DFT results

Formula & Space group & System & observed & Functional & Remark & Result \\
\hline
BaCa$_{2}$SeO$_{6}$ & R-3, No. 148 & under biaxial strain of +2% in the (0001) plane & - & PBEsol & - & static k value 14.8 \\
ordered In$_{0.25}$Ga$_{0.25}$Al$_{0.5}$P$_{0.5}$Sb$_{0.5}$ & P2, No. 3 & (001) plane strained biaxially by +2.4%, remaining dimensions unchanged & - & M06 & - & theoretical lowest direct bandgap 1.167 eV \\
Pb$_{7}$Ge$_{4}$Si & P3m1, No. 156 & - & - & OFR2 & - & theoretical VBM–CBM gap 0.00 eV \\
Pb$_{3}$Cd$_{2}$S$_{3}$Te$_{2}$ & R3m, No. 160 & - & - & vdW-DF & - & hole effective mass (harmonic mean over directions) 0.500 m_e \\
WAg$_{5}$ & R32, No. 155 & - & - & HSE06 & - & lowest Γ-point phonon frequency excluding acoustic modes (imaginary reported as negative) 51.01 cm^-1 \\
Li$_{2}$CaI$_{4}$ & C2/m, No. 12 & - & - & HSE06 & - & theoretical lowest direct bandgap 5.232 eV \\
molybdenum monophosphide (MoP) & P-6m2, No. 187 & under biaxial strain of -1% in the (11-20) plane & - & HSE06 & - & lowest Γ-point phonon frequency excluding acoustic modes (imaginary reported as negative) 430.5 cm^-1 \\
YBiV2O8 & I-4m2 & - & Bi0.5Y0.5VO4 (alloy, I41/amd): band gap = 2.7 eV (diffuse reflectance onset) & HSE06 & - & theoretical lowest direct bandgap 4.511 eV \\
BaCaSnBi & Pmmm, No. 47 & - & - & rev-vdW-DF2 & - & volume 34.9 Å³/atom \\
TiRhCuSn & F-43m & - & - & MACE-MPA-0 (machine-learned potential) & without LO-TO splitting & highest-frequency Γ mode without LO–TO splitting 190 cm^-1 \\
BaMgAg$_{2}$In$_{2}$ & P-3m1, No. 164 & - & - & PET-MAD-S 1.6 (machine-learned potential) & - & volume 26.4 Å³/atom \\
RbPdH$_{3}$ & P6$_{3}$/mmc, No. 194 & - & - & LDA & - & D(E) averaged from about 0.2 eV below to about 0.2 eV above E$_{F}$ 0.103 states/eV per atom \\
Cs5AgO2Te & P4/mmm & - & - & PET-OMat-S (machine-learned potential) & - & Hill-averaged shear modulus G$_{H}$ 6.48 GPa; modulus of elasticity (Hill average) 17.18 GPa; elastic stiffness coefficient c$_{11}$ 28.03 GPa; elastic stiffness coefficient c$_{12}$ 7.56 GPa; elastic stiffness coefficient c$_{13}$ 11.48 GPa; elastic stiffness coefficient c$_{33}$ 31.19 GPa \\
TiNbMoZn & P4mm, No. 99 & uniaxial [001] strain of -3%, laterally clamped & - & r2SCAN+rVV10 & - & D(E) averaged from about 0.2 eV below to about 0.2 eV above E$_{F}$ 0.759 states/eV per atom; average Fermi velocity 3.073 10⁵ m/s; elastic strain energy 10.88 meV atom⁻¹; uniaxial stress (tension positive) -7.814 GPa \\
Pd$_{5}$Li & Cmmm, No. 65 & - & - & SevenNet-l3i5 (machine-learned potential) & without LO-TO splitting & highest-frequency Γ mode without LO–TO splitting 317 cm^-1 \\
BeMg$_{3}$Se$_{4}$ & I-42m, No. 121 & - & - & HSE06 & - & theoretical lowest direct bandgap 3.736 eV \\